r²SCAN predicts that Pd3Zn4 (Immm) has a ρ of 9.90 g/cc, an energy relative to the most stable decomposition products of 15 meV atom⁻¹, a cohesive energy of the solid of 3.12 eV per atom and a density of states at the Fermi level of 0.23 per eV per atom. r²SCAN gives orthorhombic YF3 (Pnma) a clamped-ion permittivity ε∞ computed with the r2SCAN functional of 2.57. In the lab, it shows an electronic permittivity of 2.289 (along a, 295 K, polarized infrared reflectance). r²SCAN predicts that the (11-1) surface of NaSrCaGeN3 (C2/c) has a γ_surf of 0.9 J/m². r²SCAN+rVV10 gives Hg2Mo2As3PSe4 (Pm) a formation energy from the elements of -0.3 eV per atom.